First-principles data

We ran DFT (PBEsol) on SnSi5C6 in Pm, monoclinic and found that its effective mass of electrons is 0.29 mₑ.

We ran DFT (PBE) on LaCoAl2 in Cmmm (+3% biaxial strain in the (001) plane) and found that its average volume per atom is 20.6 Å³/atom.

When t-Se (-4.5% uniaxial strain along [1-100]) is calculated with PBE+D3(BJ), the average volume per atom is 23.9 Å³/atom. Experiment gives unstrained Se (P3121) a volume of 26.10 Å³/atom (diffraction).

When AlGaInAs3 in Cm, monoclinic (+0.5% uniaxial strain along [001]) is calculated with HSE06@PBE, the calculated minimum direct band gap is 1.262 eV.

When AlGa3PAs3 in R3m, rhombohedral (+2% biaxial strain in the (0001) plane) is calculated with DFT (PBEsol), the lattice strain perpendicular to the (0001) planes is -0.921 %.

When Nb2LiKO6 in R3, rhombohedral is calculated with DFT (PBE), the directionally averaged hole effective mass (harmonic mean) is 1.758 mₑ.

We ran PET-OMAD-S+D3(BJ) (machine-learned potential) on In2AlN3 in Cmc21 (-2% uniaxial strain along [010]) and found that its average volume per atom is 13.2 Å³/atom.

We ran DFT (PBE) on cubic ZrPbO3 in Pm-3m, cubic and found that its average volume per atom is 14.7 Å³/atom. Measurements on ZrPbO3 (Pbam) find a volume of 14.27 Å³/atom (100 K, diffraction).

When ScBiO3 in Cc is calculated with DFT-LDA (remark: doubtful), the directionally averaged hole effective mass (harmonic mean) is 1.856 mₑ.

When AlGaSc2O6 in P-6m2, hexagonal (-2.4% uniaxial strain along [11-20]) is calculated with MACE-MPA-0 (machine-learned potential), the E(ε) − E(0) is 4.317 meV atom⁻¹ and the uniaxial stress σ (positive in tension) is -5.332 GPa.

When Mn6ScGe6 in P6/mmm, hexagonal (+1% uniaxial strain along [1-100]) is calculated with DFT (PBE), the calculated band gap is 0.00 eV.

We ran DFT (PBEsol) on MgPbO2 in Amm2 (-1.5% biaxial strain in the (010) plane, other dimensions held) and found that its calculated band gap is 0.56 eV.

We ran DFT (PBEsol) on FeGeSi in Fmmm, orthorhombic (+3% biaxial strain in the (001) plane) and found that its maximum first-shell Ge–neighbour separation r_max is 3.105 Å and its lattice strain perpendicular to the (001) planes is -1.646 %.

When Ni2Fe2Mn in P4/mmm, tetragonal (-2.25% uniaxial strain along [001]) is calculated with DFT (PBE) (remark: doubtful), the unit-cell parameter a is 2.545 Å, the cell length c is 17.57 Å, the ρ_calc is 8.288 g cm⁻³, the average distance from each atom to its closest neighbor is 2.511 Å, the distance from nickel to the closest atom in its first coordination shell is 2.507 Å and the maximum first-shell Ni–neighbour separation r_max is 2.545 Å.

We ran GW (G0W0@PBE) on hexagonal MgCsCl3 in P6_3/mmc, hexagonal (-3.6% biaxial strain in the (0001) plane) and found that its calculated band gap is 7.87 eV. Measurements on unstrained MgCsCl3 (P63/mmc) find a band gap of 8.5 eV.

When normal spinel Ga2MnO4 is calculated with DFT (PBEsol), the effective mass of electrons is 0.27 mₑ.